Mg2Y (space group I4/mmm) was studied in DFT-r2SCAN, where its bulk resistivity at room temperature equals 17 μΩ cm.
Within DFT-PBEsol, the zirconium carbide Zr6C5 (space group C2/m, #12) is found to have a bulk resistivity at room temperature of 19 μΩ cm.
HfZrTi2Si4 (space group Pm) was studied in DFT-PBEsol, where its bulk resistivity at room temperature equals 21 μΩ cm.
As measured, NiSi (Pnma) has a resistivity of 10.5 μΩ cm (298 K). Within DFT-PBEsol, orthorhombic NiSi (space group Pnma, #62) is found to have a bulk resistivity at room temperature of 9 μΩ cm.
the barium zirconium niobium oxide Ba2ZrNbO6 (space group Fm-3m, #225) (at p = 4 GPa) was studied in DFT-PBEsol, where its bulk resistivity at room temperature equals 13 μΩ cm.
the Zr-Pd-Ag compound ZrPdAg (space group I4mm, #107) was studied in DFT-PBEsol, where its bulk resistivity at room temperature equals 18 μΩ cm.
Within DFT-r2SCAN, the molybdenum nickel silicide MoNiSi (space group Imma, #74) (lattice parameters set to MoNiGa values) is found to have a bulk resistivity at room temperature of 63 μΩ cm.
MoGaSb (space group I4mm) (on the lattice of MoAlSb) was studied in DFT-PBEsol (remark: doubtful), where its bulk resistivity at room temperature equals 38 μΩ cm.
In the lab, unstrained Au (Fm-3m) shows a resistivity of 2.2 μΩ cm (bulk value). Within DFT-r2SCAN, Au (space group Fm-3m) (+3% uniaxial strain along [110]) is found to have a bulk resistivity at room temperature of 3 μΩ cm.
the lanthanum aluminum telluride La2Al2Te (space group R-3m, #166) was studied in DFT-PBEsol, where its bulk resistivity at room temperature equals 49 μΩ cm.
Within DFT-PBEsol, the Mg-Zn compound Mg5Zn (space group R32, #155) is found to have a bulk resistivity at room temperature of 7 μΩ cm.
the Ta-Mo-Ir-Pt compound TaMoIrPt (space group Pmmm, #47) was studied in DFT-PBEsol, where its bulk resistivity at room temperature equals 9 μΩ cm.
Within DFT-r2SCAN, WZrTi2N4 (space group Pmm2) is found to have a bulk resistivity at room temperature of 51 μΩ cm.
Within DFT-PBEsol, the Mg-Sc-Zn compound MgScZn2 (space group Fm-3m, #225) is found to have a bulk resistivity at room temperature of 10 μΩ cm.
Within DFT-PBEsol, the Pt-Ni-Cu-Al compound PtNiCuAl3 (space group P3m1, #156) (uniaxial strain ε = +1.2% along [1-100]) is found to have a bulk resistivity at room temperature of 10 μΩ cm.
When Ta2Ge (phase not stated) is measured, the resistivity is 330 μΩ cm (298 K). Ta2Ge (space group I4/mmm) was studied in DFT-r2SCAN, where its bulk resistivity at room temperature equals 18 μΩ cm.
Within DFT-PBEsol, CuSn2 (space group C2/m) (on the lattice of AgSn2) is found to have a bulk resistivity at room temperature of 25 μΩ cm.
Within DFT-PBEsol, the Sc-In-Al compound ScIn2Al (space group P4/mmm, #123) is found to have a bulk resistivity at room temperature of 12 μΩ cm.
Ti4C2SbP (space group P-6m2, #187) was studied in DFT-PBEsol, where its bulk resistivity at room temperature equals 39 μΩ cm.
Experiment gives unstrained AlRu (Pm-3m) a resistivity of 14.3 μΩ cm (polycrystal, 300 K, van der Pauw). B2 AlRu (space group Pm-3m, #221) (uniaxial strain ε = -1.2% along [001]) was studied in DFT-PBEsol, where its bulk resistivity at room temperature equals 6 μΩ cm.
Within DFT-PBEsol, the Ba-Sr-Ca compound Ba2SrCa (space group P4mm, #99) (remark: doubtful) is found to have a bulk resistivity at room temperature of 92 μΩ cm.
Zr2GaC (space group R3m) was studied in DFT-PBEsol (remark: doubtful: the cell's symmetry or starting geometry may have kept it from a lower structure), where its bulk resistivity at room temperature equals 28 μΩ cm.
the Y-Ru compound YRu (space group P6_3/mmc, #194) was studied in DFT-PBEsol, where its bulk resistivity at room temperature equals 8 μΩ cm.
Within DFT-PBEsol, the Sr-Ir-Ni compound Sr2IrNi2 (space group Immm, #71) is found to have a bulk resistivity at room temperature of 24 μΩ cm.
Within DFT-PBEsol, TiVW2N2 (space group Imm2) is found to have a bulk resistivity at room temperature of 25 μΩ cm.
Within DFT-r2SCAN, the Ba-Sr-Pd compound BaSr3Pd (space group I4mm, #107) (remark: doubtful) is found to have a bulk resistivity at room temperature of 55 μΩ cm.
Within DFT-r2SCAN, LuCoBN (space group P4/nmm) (on the lattice of YCoBN) is found to have a bulk resistivity at room temperature of 18 μΩ cm.
AgMgSn (space group I4mm) was studied in DFT-PBEsol, where its bulk resistivity at room temperature equals 12 μΩ cm.
Within DFT-PBEsol, the Ti-Mo-Sn compound Ti2MoSn (space group P4/mmm, #123) is found to have a bulk resistivity at room temperature of 35 μΩ cm.
Within DFT-PBEsol, the Zn-Zr-Ti compound Zn2ZrTi (space group P4mm, #99) is found to have a bulk resistivity at room temperature of 41 μΩ cm.
the Pd-Ag-Zn compound PdAgZn2 (space group Fm-3m, #225) was studied in DFT-PBEsol, where its bulk resistivity at room temperature equals 6 μΩ cm.
Within DFT-r2SCAN, the Sr-Zr-Cu-Zn compound SrZrCu2Zn2 (space group P-3m1, #164) is found to have a bulk resistivity at room temperature of 35 μΩ cm.